HSE06 predicts that a (11-20)-oriented rhombohedral In2Ga2P3As surface (R3m) (10.2 Å slab) has an ionization energy of 5.50 eV.

LDA predicts that a sheet of α-MoCl3 (C2/m) (1 layer) (remark: doubtful) has an ionization energy of 5.32 eV.

PBEsol predicts that a (110)-oriented surface of orthorhombic barium platinum hydride (Ba2PtH6) (Cmce) (10.9 Å slab) has an ionization energy of 3.71 eV.

r2SCAN+D3(BJ) gives a 2D sheet of rhombohedral BiSbSe2Te (R3m) (layer count 2) (remark: doubtful) an ionization energy of 4.72 eV.

PBE+D3(BJ) gives a (010)-oriented surface of monoclinic indium gallium phosphide (InGa3P4) (Cm) (5.9 Å slab) an ionization energy of 5.31 eV.

HSE06@PBE gives the (11-20) surface of GaAlP2 (R3m) (7.7 Å film) an ionization energy of 6.01 eV.

WC gives the (10-10) surface of hexagonal diamond Si (P63/mmc) (9.9 Å film, hydrogen-capped) an ionization energy of 4.55 eV.

PBE+D3(BJ) predicts that a 2D sheet of monoclinic BiSbSeTe2 (Pm) (layer count 2) (remark: doubtful) has an ionization energy of 4.80 eV.

PBE+D3(BJ) gives a sheet of ScSbSe2Te (R3m) (1 layer) (remark: doubtful) an ionization energy of 5.98 eV.

RPBE predicts that the (001) surface of HfZrO4 (P21/m) (21.4 Å film) (remark: doubtful: the cells may differ in a second way, such as a distortion that only some of them made, so their differences needn't come from the stated change) has an ionization energy of 5.52 eV.

HSE06 gives a 2D sheet of trigonal ZrSSe (P3m1) (1-layer slab) (remark: doubtful) an ionization energy of 6.23 eV.

LDA gives a 2D sheet of alpha-germanium selenide (layer count 2) an ionization energy of 4.43 eV. Experimentally, GeSe (orthorhombic (GeS-type, Pnma)) has an ionisation energy of 5.47 eV (photoemission).

PBEsol predicts that the (010) surface of Sn2STe (Cm) (4.3 Å film) has an ionization energy of 4.79 eV.

PBEsol gives a (11-20)-oriented surface of rhombohedral scandium zinc aluminum oxide (ScZnAlO4) (R3m) (4.9 Å slab) an ionization energy of 5.89 eV.

PBEsol predicts that a neutral W monovacancy (V_W) in a sheet of tungsten disulfide (simulation box of 36 atoms) has an ionization energy of 5.57 eV.

PBEsol predicts that a (001)-oriented rutile titanium dioxide surface (P42/mnm) (8.9 Å slab) has an ionization energy of 6.44 eV. Experiment gives the (001) surface of TiO2 (P42/mnm) an ionisation energy of 7.36 eV (single crystal, (001) face, photoelectron spectroscopy).

HSE06 predicts that a (010)-oriented orthorhombic GeSiO4 surface (Cmmm) (12.4 Å slab) has an ionization energy of 9.00 eV.

PBEsol predicts that a (100)-oriented tetragonal In5As3Sb2 surface (I-4m2) (6.7 Å slab) has an ionization energy of 4.61 eV.

HSE06@PBE gives a sheet of WSSe (R3m) (1 layer) (remark: doubtful) an ionization energy of 5.20 eV.

LDA gives the (010) surface of ZrO2 (Pca21) (15.2 Å film) an ionization energy of 7.17 eV.

LDA gives a (100)-oriented tetragonal Ga4AlP2As3 surface (I-4m2) (5.9 Å slab) an ionization energy of 5.32 eV.

PBEsol predicts that a (100)-oriented surface of monoclinic tin silicide (SnSi3) (P2/m) (11.4 Å layer with hydrogen surface passivation) has an ionization energy of 4.44 eV.

LDA gives a (010)-oriented surface of monoclinic yttrium scandium nitride (YScN2) (C2/m) (8.3 Å slab) an ionization energy of 2.90 eV.

LDA predicts that a sheet of HfZrSe4 (C2/m) (2 layers) has an ionization energy of 5.69 eV.

r²SCAN gives a (111)-oriented vacancy-ordered double perovskite rubidium hexachlorostannate surface (17.5 Å slab) an ionization energy of 7.21 eV.

LDA predicts that a 2D sheet of monoclinic SnGeSSe (Pm) (1-layer slab) (remark: doubtful) has an ionization energy of 4.79 eV.

r2SCAN+D3(BJ) gives a (110)-oriented zinc-blende aluminum phosphide surface (F-43m) (7.7 Å slab) an ionization energy of 6.06 eV.

PBEsol gives a (11-20)-oriented surface of rhombohedral indium aluminum nitride (InAlN2) (R3m) (8.3 Å slab) an ionization energy of 5.19 eV.

PBEsol gives the (110) surface of zinc-blende SiGe (F-43m) (6.0 Å film, hydrogen-capped) an ionization energy of 4.71 eV.

PBE+D3(BJ) gives a 2D sheet of monoclinic Bi2SeS2 (Pm) (1-layer slab) (remark: doubtful) an ionization energy of 6.31 eV.

HSEsol gives the (11-20) surface of Cd3Se2Te (P3m1) (8.8 Å film) an ionization energy of 6.13 eV.

LDA predicts that a 2D sheet of monoclinic indium monoselenide (C2/m) (layer count 4) has an ionization energy of 5.64 eV.